First-principles data

* AlAs<sub>3</sub>Ga<sub>2</sub> (No. 156): GW (G₀W₀@PBE) computed electronic band gap 0.94 eV
* AlB<sub>3</sub>N<sub>4</sub> (No. 115), -3% biaxial strain in the (110) plane: PET-OMat-S (machine-learned potential) cell volume per atom 6.7 A^3/atom
* Sn5MgO6 (P4mm): r2SCAN+rVV10 effective mass of electrons 0.37 m_0
* Ge<sub>5</sub>N<sub>8</sub>Sn (No. 6): PET-OMAD-S (machine-learned potential) VRH shear modulus G 39.89 GPa, Hill-averaged Young's modulus 109.0 GPa
* 1T-platinum(IV) sulfide (No. 164): DFT (LDA) (remark: doubtful: it relaxed to a cell whose proportions differ from the given one's by over 8%) softest optical mode frequency at q = 0 (negative if unstable) 294.5 cm^-1
* PtS<sub>4</sub>Sn, nanosheet, on the lattice of SnPtSe4: DFT-PBE EA 4.89 eV
* copper(II) oxide (No. 131), +0.5% biaxial strain in the (001) plane: PET-OMat-S (machine-learned potential) (remark: without LO-TO splitting) maximum zone-center phonon frequency (no LO-TO splitting) 520 cm^-1; vs observed: unstrained CuO (monoclinic tenorite, C2/c): highest zone-centre phonon = 633.5 cm⁻¹ (powder, in situ Raman)
* C<sub>5</sub>Si<sub>3</sub> (No. 215): DFT (LDA) bulk modulus K 260 GPa
* C<sub>2</sub>SiZr (No. 156): PET-MAD-S 1.6 (machine-learned potential) bulk modulus K 164 GPa
* Cd<sub>2</sub>HgS<sub>2</sub>Se (No. 44): DFT-PBEsol ρ 6.021 g cm⁻³, mean NN distance 2.550 Å, unit-cell edge length a 4.199 Å, lattice parameter b 12.59 Å, lattice constant c 5.933 Å, ⟨d⟩ from the Cd site to its 4 NNs 2.558 Å
* BiSbTe<sub>3</sub>, nanosheet, -0.75% uniaxial strain in its plane, at right angles to a shortest lattice vector: DFT-PBEsol unit-cell edge length a 4.285 Å, lattice parameter b 7.382 Å, mean NN distance 3.015 Å, vertical height h between the lowest and highest atoms 7.483 Å, minimum first-shell distance around Te 2.950 Å, maximum first-shell bond length around tellurium 3.199 Å
* CaCd2Sb2 (P-3m1), on the lattice of CaMg2Sb2: LAK computed minimum direct band gap 0.803 eV
* Ga<sub>2</sub>In<sub>3</sub>P<sub>5</sub> (No. 119): DFT-PBE cell volume per atom 24.1 A^3/atom
* CuPt-ordered AlAs<sub>2</sub>Ga: DFT-PBE unit-cell edge length a 4.060 Å, lattice constant c 19.88 Å, ρ 4.328 g cm⁻³, mean NN distance 2.484 Å, minimum first-shell distance around As 2.481 Å, maximum first-shell bond length around arsenic 2.492 Å
* Br<sub>2</sub>OSr<sub>2</sub> (No. 65): SevenNet-0 (machine-learned potential) cell volume per atom 27.5 A^3/atom
* CaH<sub>4</sub>Mg (No. 11), -2.25% biaxial strain in the (010) plane, other dimensions held: PET-OMat-S (machine-learned potential) softest optical mode frequency at q = 0 (negative if unstable) 103.5 cm^-1